Within MACE-MPA-0 (machine-learned potential), rhombohedral ordered Al0.5Ga1.5O3 (space group R-3, No. 148) is found to have an E_form of -2.28 eV per atom.
Within DFT-PBE, cubic Ta (space group Im-3m, No. 229) is found to have a unit cell dimension a of 3.316 angstrom, a volumetric mass density of 16.49 g/cm^3 and a mean NN distance of 2.871 angstrom. When it is measured, a = 3.303 Å (bcc, 85 K, powder X-ray diffraction) and the density is 16.6 g/cm³ (cubic).
cubic BaSrTi2O6 (barium strontium titanium oxide) (space group Fm-3m, No. 225) was studied in WC, where its calculated minimum direct energy gap equals 1.753 eV. As measured, BaSrTi2O6 (alloy, Pm-3m) has a smallest direct gap of 3.96 eV (film, optical transmittance).
Within DFT (LDA), orthorhombic Zn3Mg2SeTe4 (space group Imm2, No. 44) is found to have an E_form of -0.61 eV per atom.